Calculated properties

When rhombohedral scandium aluminate (ScAlO$_{3}$) (#161) is calculated with LDA, the atomic volume is 9 A^3/atom. As measured, ScAlO3 (Pnma) has a volume of 9.30 Å³/atom (293 K, diffraction).

When trigonal Cd$_{5}$HgS$_{2}$Se$_{4}$ (#156) ((0001) plane strained biaxially by +0.8%) is calculated with Stillinger-Weber (force field), the ΔE vs. the undeformed cell is 1.267 meV/atom and the average in-plane stress (tensile positive) is 0.932 GPa.

We ran PBEsol+U on La2ScFeO6 (R-3) (at 5 GPa) and found that its magnetic moment per atom is 0.5 Bohr magnetons per atom.

We ran WC on a 2D sheet of BiSbSeTe$_{2}$ (in-plane ε$_{xx}$ = ε$_{yy}$ = -1%) and found that its EA is 3.6 eV.